DFT results

We ran DFT (PBEsol) on a lead dopant on a magnesium site in Y3MgO [R-3m, rhombohedral] (sublattice concentration 1/7) and found that its DOS within ~0.4 eV of EF is 0.634 states/eV per atom.
When W substituting for Zr in AlB2-type ZrB2 [P6/mmm] (1 in 8) is calculated with HSE06 hybrid DFT, the DOS within ~0.4 eV of EF is 0.142 states/eV per atom.
When neutral iron in an interstitial position in rock-salt indium arsenide [Fm-3m, cubic] (cell size N_atoms = 32) is calculated with OFR2, the DOS within ~0.4 eV of EF is 0.486 states/eV per atom, the spin polarization near the Fermi level is 1.71 %, the total spin magnetic moment of the cell is 3.013 Bohr magnetons and the maximum spin magnetic moment on a single atom is 2.212 Bohr magnetons.
When a platinum dopant on a copper site (site 2 of 6) in In4Cu15 [P4/mmm, tetragonal] (6.67% Pt doping) is calculated with BLYP, the DOS within ~0.4 eV of EF is 0.298 states/eV per atom.
When a neutral Pd vacancy in V6PdAl [Pm-3] (32-atom cell) is calculated with r²SCAN+D3(BJ), the DOS within ~0.4 eV of EF is 1.254 states/eV per atom.
When Ga substituting for Fe (site 1 of 3) in Fe2PtPd [P2/m] (1 in 16) is calculated with HSE12s, the DOS within ~0.4 eV of EF is 0.270 states/eV per atom, the spin polarization near the Fermi level is -33.77 %, the total spin magnetic moment of the cell is 55.17 Bohr magnetons and the maximum spin magnetic moment on a single atom is 3.574 Bohr magnetons.
We ran r²SCAN+D3(BJ)-ATM+SOC on a neutral yttrium monovacancy (12-fold site) in BiZn2Y5 [I4/mcm, tetragonal] (cell size N_atoms = 32) and found that its DOS within ~0.4 eV of EF is 0.793 states/eV per atom.
When a chlorine dopant on a selenium site (site 1 of 3) in BiLa6Se5 [C2/m, monoclinic] (sublattice concentration 1/15) is calculated with DFT-LDA, the DOS within ~0.4 eV of EF is 0.517 states/eV per atom.
When PtVNb6 [I4/mmm, tetragonal] is calculated with DFT (PBEsol), the DOS within ~0.4 eV of EF is 0.928 states/eV per atom.
When Al4AuSc5 [P4/mmm, tetragonal] is calculated with DFT-LDA, the DOS within ~0.4 eV of EF is 0.717 states/eV per atom.
We ran DFT (PBEsol) on a scandium dopant on a zirconium site in ordered Hf0.5Zr0.5Al2 [F-43m, cubic] (sublattice concentration 1/4) and found that its DOS within ~0.4 eV of EF is 0.384 states/eV per atom.
When a neutral S vacancy in In2CuMnS4 [I-42m] (32-atom cell) is calculated with DFT-LDA, the DOS within ~0.4 eV of EF is 0.206 states/eV per atom, the spin polarization near the Fermi level is -16.25 %, the total spin magnetic moment of the cell is 18.14 Bohr magnetons and the maximum spin magnetic moment on a single atom is 4.563 Bohr magnetons.
When a neutral gold monovacancy (5-fold site) in Ga4Au3IrLa2 [P-4m2, tetragonal] (cell size N_atoms = 30) is calculated with vdW-DF-cx, the DOS within ~0.4 eV of EF is 0.616 states/eV per atom.
We ran MS1 on SnInNi2 [Pmm2, orthorhombic] and found that its DOS within ~0.4 eV of EF is 0.487 states/eV per atom.
We ran DFT-LDA on In4N2PAs [P3m1, trigonal] and found that its DOS within ~0.4 eV of EF is 0.107 states/eV per atom.
We ran r²SCAN+rVV10 on L21 AlFeCo2 and found that its DOS within ~0.4 eV of EF is 0.363 states/eV per atom, its spin polarization near the Fermi level is 0.82 % and its maximum spin magnetic moment on a single atom is 2.941 Bohr magnetons. In experiments on CoFe0.5Al0.5 (Pm-3m), the ordered moment is 2.68 μB (film, 10 nm, for Fe, 300 K, XMCD sum rules).